At the GGA-PBEsol level, the (100) surface of LiSbTe2 (space group P-421m) (7.3 Å film) shows a valence band maximum below the vacuum level of 5.07 eV.
According to PET-MAD-S 1.6 (machine-learned potential), CaF2-type PtAl₂ (110) (8.4 Å film) has a surface energy per unit area of 1.43 J m-2.
According to GGA-PBEsol, trigonal AgInAsCl (space group P3m1) has an elastic stiffness constant C13 of 28.34 GPa, an elastic stiffness constant C33 of 64.75 GPa, an elastic stiffness constant C44 of 10.49 GPa and a νH of 0.348.
According to PET-MAD-S 1.6+D3(BJ) (machine-learned potential), monoclinic Al₅In₃P₆As₂ (space group C2) has an isotropic shear modulus μ (Hill approximation) of 37.74 GPa, a Hill-averaged Young's modulus of 96.39 GPa, a highest zone-center phonon frequency of the computed cell of 442.5 cm⁻¹ and an E_mix (ref. In₄P₃As and Al₄P₃As, both I212121) of 15.35 meV/atom.
According to PET-OMat-S+D3(BJ) (machine-learned potential), a neutral vacant Ba site (Va(Ba)) in monoclinic BaTiO₃ (space group Pm) (30-atom cell, from the pure elements) has an energy of formation of 9.02 eV.
According to vdW-DF-cx, a nanosheet of monoclinic Mo₃SeS₅ (space group Cm) (1 layer) (remark: doubtful) has an EA of 4.01 eV.
When NaH (Fm-3m) is measured, the volume is 14.53 Å³/atom (diffraction). At the r²SCAN level, NaCl-type NaH shows an average volume per atom of 13.8 Å³/atom.
At the PBE+D3(BJ) level, YOI (space group P4/nmm) shows a formation energy of -2.96 eV per atom.
At the GGA-PBE level, monoclinic InCu₇O₄ (space group P2/m) shows a calculated electronic gap between occupied and empty levels of 0.000 eV.
According to GGA-PBE, monoclinic GeSi₃ (001) (space group P2/m) (6.8 Å film, hydrogen-capped) has a centre-to-centre vertical distance between the film's highest and lowest atoms other than hydrogen of 4.427 Å and a d_min (non-H atoms only) of 2.355 Å.
According to GGA-PBE, tetragonal VNbO₄ (110) (space group I4₁md) (9.4 Å film) has a calculated energy band gap of 0.00 eV.
At the PET-OMAD-S+D3(BJ) (machine-learned potential) level, monoclinic HfSnS₂Se₂ (space group P2/m) shows an average volume per atom of 22.2 Å³/atom.